Calculated properties

According to rSCAN, NbO₆SnSr₂ (space group No. 123) has a calculated band gap of 0.00 eV. At the PBE level, ordered Ta₀.₅Nb₀.₅C (space group No. 166) (+3.6% equibiaxial strain in (0001)) shows a cell volume per atom of 11.8 A^3/atom. At the PBEsol level, LuYO3 (space group P3m1) (remark: doubtful) shows a conduction-band effective mass of 0.79 m0. According to PBE, face-centered cubic Au (remark: doubtful) has a cell volume per atom of 18.2 A^3/atom. Experimentally, Au (Fm-3m) has a volume of 16.96 Å³/atom (diffraction). According to MACE-MPA-0 (machine-learned potential), AuFeV₆ (space group No. 200) has a cell volume per atom of 13.4 A^3/atom. According to PBE, rutile MoO₂ has a total magnetic moment per atom of 0.66 Bohr magnetons per atom. At the PBE level, Hf₂Si₄TiZr (space group No. 6) (+0.8% equibiaxial strain in (010)) shows a mean density of states in a window of roughly ±0.2 eV centred on E_F of 0.277 states/eV per atom, an E_strain of 1.814 meV/atom and a direction-averaged in-plane stress σ_ip (positive for tension) of 2.100 GPa. According to PET-MAD-S 1.6 (machine-learned potential), AuGeHf (space group No. 139) has a Hill shear modulus of 45.54 GPa, a Hill-averaged Young's modulus of 123.7 GPa, an elastic stiffness constant C11 of 206.2 GPa, an elastic stiffness constant C12 of 149.5 GPa, an elastic stiffness constant C13 of 95.94 GPa and an elastic stiffness constant C33 of 215.7 GPa. At the LDA level, ordered Ta₀.₅Nb₀.₅N (space group No. 187) (remark: doubtful: it includes the strain energy of another functional's geometry) shows a formation energy of -1.55 eV atom⁻¹. At the PBE level, FePZr (space group No. 189) shows a formation energy of -1.04 eV atom⁻¹. According to PBEsol, B20 GeRu (space group No. 198) (+1.5% equibiaxial strain in (001)) has a cell volume per atom of 14.3 A^3/atom. At the PBEsol level, Ti₅Zr (space group No. 187) (uniaxial [11-20] strain of +2%) shows a lattice parameter c of 14.05 Å, a mass per unit volume of 5.147 g/cm³, an average nearest-neighbour interatomic distance of 2.827 Å, a smallest first-neighbour distance of titanium of 2.798 Å, a d_max from Ti to its first coordination shell of 3.080 Å and a strain averaged over the two transverse directions of -0.672 %.